{"compound": "Nb2Ta", "space_group": "#227", "method": "AM05", "formation energy [eV/atom]": 0.12}
{"compound": "AgMo", "space_group": "#67", "method": "PBEsol", "formation energy [eV/atom]": 0.25}
{"compound": "Ca3Ga3Ge2H3Sn", "space_group": "#146", "method": "PBEsol", "formation energy [eV/atom]": -0.46}
{"compound": "sperrylite (As2Pt)", "method": "PBEsol", "formation energy [eV/atom]": -0.53, "observed": "formation enthalpy = -175.7 kJ/mol (powder, 298 K, torsion effusion decomposition pressures)"}
{"compound": "LiS2Sc", "space_group": "#166", "method": "MACE-MPA-0 (machine-learned potential)", "formation energy [eV/atom]": -1.77}
{"compound": "AgAlRuTa", "space_group": "#119", "method": "PET-OMat-S (machine-learned potential)", "formation energy [eV/atom]": -0.01}
{"compound": "HfN2Nb", "space_group": "#187", "method": "PBE", "remark": "doubtful: it includes the strain energy of another functional's geometry", "formation energy [eV/atom]": -1.37}
{"compound": "AsBInN", "space_group": "#160", "method": "LDA", "remark": "doubtful: it includes the strain energy of another functional's geometry", "formation energy [eV/atom]": -0.24}
{"compound": "AgMo3", "space_group": "#221", "method": "PBE+SOC", "formation energy [eV/atom]": 0.41}
{"compound": "Ir3Zr", "space_group": "#194", "method": "PET-OMat-S (machine-learned potential)", "formation energy [eV/atom]": -0.70}
{"compound": "TlSe-type InS2Tl", "method": "r²SCAN+rVV10", "remark": "doubtful: it includes the strain energy of another functional's geometry", "formation energy [eV/atom]": -0.73}
{"compound": "Zn2HgSSe2", "space_group": "I-4m2", "method": "r2SCAN", "remark": "doubtful: it includes the strain energy of another functional's geometry", "formation energy [eV/atom]": -0.65}
{"compound": "N4TiW2Zr", "space_group": "#119", "method": "PBEsol", "formation energy [eV/atom]": -0.95}
{"compound": "TaW2", "space_group": "#164", "method": "PBE", "formation energy [eV/atom]": -0.08}
{"compound": "SrAgTeF", "space_group": "P4/nmm", "method": "LDA", "formation energy [eV/atom]": -2.04}
{"compound": "Au5Cd", "space_group": "#216", "method": "SCAN", "remark": "doubtful: it includes the strain energy of another functional's geometry", "formation energy [eV/atom]": -0.01}
{"compound": "AgCuAl3", "space_group": "P3m1", "method": "SevenNet-0 (machine-learned potential)", "formation energy [eV/atom]": -0.09}
{"compound": "ordered In0.5Ga0.5N", "space_group": "#115", "method": "LDA", "formation energy [eV/atom]": -0.45}
{"compound": "C2TaTi", "space_group": "#141", "method": "PET-OMAD-S (machine-learned potential)", "formation energy [eV/atom]": -0.89}
{"compound": "GaN3ScY", "space_group": "#156", "method": "PET-MAD-S 1.6 (machine-learned potential)", "formation energy [eV/atom]": -1.40}
{"compound": "rock-salt CdS", "method": "PBEsol", "formation energy [eV/atom]": -0.54, "observed": "CdS (α (hexagonal), P63mc): formation enthalpy = -162 kJ/mol (298 K)"}
{"compound": "ZrVC2", "space_group": "P4/mmm", "method": "PBEsol", "formation energy [eV/atom]": -0.51}
{"compound": "N4Nb3V", "space_group": "#187", "method": "PBE", "remark": "doubtful: it includes the strain energy of another functional's geometry", "formation energy [eV/atom]": -1.27}
{"compound": "Ca3NTl", "space_group": "#221", "method": "PBE", "formation energy [eV/atom]": -0.63}
{"compound": "ReW3", "space_group": "#131", "method": "PBE", "formation energy [eV/atom]": 0.12}
{"compound": "WSiC2", "space_group": "P3m1", "method": "r2SCAN", "formation energy [eV/atom]": 0.24}
{"compound": "AgAlNi", "space_group": "#107", "method": "PET-OMat-S (machine-learned potential)", "formation energy [eV/atom]": -0.24}
{"compound": "TaRe", "space_group": "P4/nmm", "method": "PBEsol", "formation energy [eV/atom]": -0.15}
{"compound": "C3HfNbTa", "space_group": "#107", "method": "PBE", "formation energy [eV/atom]": -0.76}
{"compound": "HfMoCN", "space_group": "P3m1", "method": "r²SCAN+D3(BJ)-ATM", "formation energy [eV/atom]": -0.72}
{"compound": "Nb2MoB6", "space_group": "R-3m", "method": "PBEsol", "formation energy [eV/atom]": -0.64}
{"compound": "TiGe3", "space_group": "I4/mmm", "method": "PET-OMat-S (machine-learned potential)", "formation energy [eV/atom]": -0.06}